DFT results

Au$_3$AsTe$_4$ (space group I$\bar{4}$2m, tetragonal), +0.75% biaxial strain in the (001) plane; r²SCAN+D4; density of states within about 0.2 eV of the Fermi level: 0.396 states/eV per atom; energy relative to the unstrained cell: 0.402 meV/atom; mean in-plane stress, positive in tension: 0.269 GPa
ordered Ba$_{0.5}$Ca$_{0.5}$CuZn (space group P$\bar{3}$m1, trigonal), on the lattice of BaCaAg2Zn2; DFT-r2SCAN; density of states within about 0.2 eV of the Fermi level: 0.617 states/eV per atom
PdZn$_3$ (space group I4/mmm, tetragonal); DFT-PBEsol; density of states within about 0.2 eV of the Fermi level: 0.213 states/eV per atom; mean Fermi velocity: 10.18 10⁵ m/s; Drude plasma energy (mean over directions): 7.041 eV; Drude plasma energy (in the basal plane): 7.739 eV; Drude plasma energy (along c): 5.379 eV; resistivity times mean free path, ρλ (mean over directions): 10.92 10⁻¹⁶ Ω m²
Ni$_5$AgSn$_2$ (space group Amm2, orthorhombic); DFT-HSE06; density of states within about 0.2 eV of the Fermi level: 0.398 states/eV per atom
Ti$_4$Al$_3$ (space group P6/mmm, hexagonal); DFT (LDA); density of states within about 0.2 eV of the Fermi level: 0.605 states/eV per atom; shear modulus (Hill average): 103.8 GPa; Young's modulus (Hill average): 246.5 GPa; elastic constant C11: 279.5 GPa; elastic constant C12: 47.47 GPa; elastic constant C13: 67.67 GPa
dinickel silicide (space group Pmmn, orthorhombic), on the lattice of Ni2Ge; DFT-PBEsol; density of states within about 0.2 eV of the Fermi level: 0.427 states/eV per atom; Drude plasma energy (mean over directions): 4.065 eV; resistivity times mean free path, ρλ (mean over directions): 13.64 10⁻¹⁶ Ω m² [expt.: unstrained Ni2Si (Pnma): plasma energy 2.4 eV (optical)]
ordered CdSn$_{0.5}$Si$_{0.5}$As$_2$ (space group I$\bar{4}$2m, tetragonal), +1.2% uniaxial strain along [100]; DFT-r2SCAN; density of states within about 0.2 eV of the Fermi level: 0.049 states/eV per atom; energy relative to the unstrained cell: 0.556 meV/atom; uniaxial stress, positive in tension: 0.573 GPa
YScGe (space group P4/nmm, tetragonal); vdW-DF-cx; density of states within about 0.2 eV of the Fermi level: 1.026 states/eV per atom
silver gallium telluride (space group R3m, rhombohedral), on the lattice of AgInTe2; MS0; density of states within about 0.2 eV of the Fermi level: 0.254 states/eV per atom; mean Fermi velocity: 3.354 10⁵ m/s
TiPd7 (space group Fm-3m); AM05; density of states within about 0.2 eV of the Fermi level: 1.134 states/eV per atom
Ni$_2$AuAg (space group Fm$\bar{3}$m, cubic); DFT-PBEsol; density of states within about 0.2 eV of the Fermi level: 1.375 states/eV per atom; mean Fermi velocity: 1.955 10⁵ m/s; spin polarisation near the Fermi level: -48.13 %; shear modulus (Hill average): 40.75 GPa; Young's modulus (Hill average): 113.6 GPa; elastic constant C11: 185.7 GPa
TaCo$_2$Al (space group Fm$\bar{3}$m, cubic); mBEEF; density of states within about 0.2 eV of the Fermi level: 0.205 states/eV per atom; mean Fermi velocity: 4.963 10⁵ m/s; spin polarisation near the Fermi level: 100 %; largest spin moment on one atom: 1.149 μB [expt.: ordered moment 0.75 μB (for Co)]
Ba2Ag (space group I4/mmm); r²SCAN+SOC; density of states within about 0.2 eV of the Fermi level: 0.939 states/eV per atom; mean Fermi velocity: 3.914 10⁵ m/s
GdMnCo4 (space group F-43m); DFT-PBEsol (remark: not the ground state); density of states within about 0.2 eV of the Fermi level: 1.226 states/eV per atom; spin polarisation near the Fermi level: -72.16 %; largest spin moment on one atom: 6.816 μB
WN (space group Pm-3m), -1% biaxial strain in the (001) plane; DFT-r2SCAN; density of states within about 0.2 eV of the Fermi level: 0.253 states/eV per atom; Drude plasma energy (mean over directions): 5.612 eV; Drude plasma energy (in the basal plane): 5.620 eV; Drude plasma energy (along c): 5.597 eV; resistivity times mean free path, ρλ (mean over directions): 11.61 10⁻¹⁶ Ω m²; resistivity times mean free path, ρλ (in the basal plane): 11.54 10⁻¹⁶ Ω m²
ZrCuIn (space group F$\bar{4}$3m, cubic); GAM; density of states within about 0.2 eV of the Fermi level: 0.210 states/eV per atom; mean Fermi velocity: 2.594 10⁵ m/s; shear modulus (Hill average): 51.14 GPa; Young's modulus (Hill average): 126.8 GPa; elastic constant C11: 157.6 GPa; elastic constant C12: 43.20 GPa